Simulation summary

Ga$_{4}$Al$_{2}$N$_{4}$SbP (space group Cm, monoclinic) was studied in HISS+SOC, where its volume equals 14.3 Å^3/atom. Within r2SCAN meta-GGA, Li$_{3}$BrICl (space group Cc, monoclinic) ((100) plane strained biaxially by -1.5%) (remark: without LO-TO splitting) is found to have a highest phonon wavenumber at q = 0 (without LO–TO splitting) of 375 cm⁻¹. Within PET-OMAD-S (machine-learned potential), ordered Sc$_{0.4}$In$_{0.2}$Al$_{0.4}$N (space group C2/m, monoclinic) is found to have a bulk modulus B$_{0}$ of 203 GPa. ordered W$_{0.5}$Mo$_{0.5}$S$_{2}$ (space group R3m, rhombohedral) was studied in HSE06 hybrid DFT, where its computed lowest direct band-gap energy E$_{dir}$ equals 1.907 eV. Experiment gives W0.5Mo0.5S2 (alloy, P63/mmc) a smallest direct gap of 1.85 eV (photoluminescence). SrPtAs$_{2}$ (space group P2/m, monoclinic) was studied in HISS, where its bulk modulus B$_{0}$ equals 66 GPa. Within DD-r2SCANH+SOC, Cs$_{2}$LiInCl$_{6}$ (space group P$\bar{3}$m1, trigonal) is found to have a computed lowest direct band-gap energy E$_{dir}$ of 7.171 eV. Heusler ZrPd2Al (space group Fm-3m) (+3% biaxial strain in the (001) plane) was studied in GGA-PBEsol, where its DOS within ~0.2 eV of E$_{F}$ equals 0.698 states/eV per atom, its mean Fermi velocity ⟨v$_{F}$⟩ equals 3.655 10⁵ m/s, its energy relative to the unstrained structure equals 9.818 meV atom⁻¹ and its average in-plane stress (σ$_{xx}$ + σ$_{yy}$)/2 (tensile > 0) equals 3.334 GPa. Within rVV10, N$_{2}$S$_{3}$O$_{2}$ (space group C2/c, monoclinic) (pressurized to 6 GPa) (remark: without LO-TO splitting) is found to have a highest phonon wavenumber at q = 0 (without LO–TO splitting) of 1120 cm⁻¹. Mg$_{3}$Sb$_{2}$O$_{8}$ (space group R$\bar{3}$m, rhombohedral) was studied in GGA-PBEsol, where its static ε$_{r}$ equals 11.2. Sc3HfTa2P6 (space group C2/m) was studied in PET-OMAD-S (machine-learned potential), where its volume equals 17.0 Å^3/atom. TaRu$_{2}$Pt (space group I$\bar{4}$m2, tetragonal) was studied in DFT-LDA, where its DOS within ~0.2 eV of E$_{F}$ equals 0.646 states/eV per atom and its mean Fermi velocity ⟨v$_{F}$⟩ equals 4.052 10⁵ m/s. RbSnScF$_{6}$ (space group P1, triclinic) was studied in r2SCAN meta-GGA (remark: doubtful), where its aggregate shear-wave velocity V$_{S}$ equals 1.740 km s⁻¹ and its Debye characteristic temperature from elastic data equals 223.3 K.